Benchmark for Li2ZrO3 (C2/c)

### Density
| source | value | notes |
|---|---|---|
| r²SCAN | 3.548 g/cm³ | calculated |
| expt. | 4150 kg/m³, or 4.15 g/cm³ | 298 K, theoretical density |

### Direct gap
| source | value | notes |
|---|---|---|
| rev-vdW-DF2 | 4.76 eV | calculated |
| CAM-B3LYP | 9.60 eV | calculated |
| GGA-PBEsol | 4.74 eV | calculated |
| LMBJ | 6.02 eV | calculated |
| HSE | 6.38 eV | calculated |
| expt. | 5.5 eV | smallest direct gap, powder, UV-vis diffuse reflectance |